Simulation summary

Sr2ZrSnO6 [I4/m]; PBE0@PBE; calculated band-gap energy 6.47 eV
Pt5AgCu3Al3 [P2/m], -2% biaxial strain in the (100) plane; DFT-PBEsol; calculated band-gap energy 0.00 eV
orthorhombic MgGeN2 [Pna21]; PBEsol+D3; calculated band-gap energy 2.71 eV; vs experimental value: MgGeN2 (Pna21): band gap 4.28 eV (film, optical transmittance)
CsPt2S3 (cesium platinum sulfide) [R-3m]; DFT-PBEsol; calculated band-gap energy 1.25 eV
Cd2SSe [P4/mmm]; HSEsol; calculated band-gap energy 0.32 eV
rock-salt BaSe [Fm-3m]; DFT-r2SCAN; calculated band-gap energy 2.39 eV; vs experimental value: band gap 3.6 eV
Zr2GeSiO8 [I-4]; HSE06@PBE; calculated band-gap energy 6.03 eV
ordered Ge0.75Si1.25C [Pm]; DFT-PBE; calculated band-gap energy 0.00 eV
Mn-Co compound Mn5Co3 [Im-3m]; WC (remark: doubtful); calculated band-gap energy 0.00 eV
Ge3N4 [I-43d]; DFT-PBEsol; calculated band-gap energy 1.46 eV
Rb2TaNbO6 [Fm-3m]; GW (G₀W₀@PBE); calculated band-gap energy 2.55 eV
BiP (bismuth phosphide) [F-43m]; PBE+D3(BJ); calculated band-gap energy 0.00 eV
MoReS4 (molybdenum rhenium sulfide), freestanding sheet, biaxial strain ε_∥ = +2.4%; DFT-r2SCAN; calculated band-gap energy 0.00 eV
ScInO3 (scandium indium oxide) [R3c]; DFT-PBE; calculated band-gap energy 2.88 eV
BN [P-6m2], +3% biaxial strain in the (0001) plane, other dimensions held; HSE06@PBE; calculated band-gap energy 5.51 eV; vs experimental value: unstrained BN (P-6m2): optical gap 6.04 eV (deep-UV cryogenic micro-photoluminescence of the exciton)
LiICl2 [R-3m], at 1.5 GPa; HSE06@PBE; calculated band-gap energy 2.35 eV
HfGeO4 [Cmmm], ε_biax = +2% in the (001) plane; GW (G₀W₀@PBE); calculated band-gap energy 3.41 eV
ordered W0.5Mo0.5O3 [P4212]; HSE06@PBE; calculated band-gap energy 2.11 eV
TiMoTe4 (titanium molybdenum telluride) [P-6m2]; HSE03; calculated band-gap energy 0.00 eV
Si2CGe [Pm], ε_biax = -2.25% in the (001) plane; DFT-PBEsol; calculated band-gap energy 0.00 eV
InAgOS [P3m1], at a pressure of 1 GPa; revPBE; calculated band-gap energy 0.00 eV
Sn2GeSiO8 [C2], -1% biaxial strain in the (001) plane; DFT-PBE; calculated band-gap energy 2.66 eV
InGaS2, sheet, -3% biaxial strain in its plane; DFT (LDA); calculated band-gap energy 2.15 eV
FeCo3Si4 [R3]; TPSS; calculated band-gap energy 0.00 eV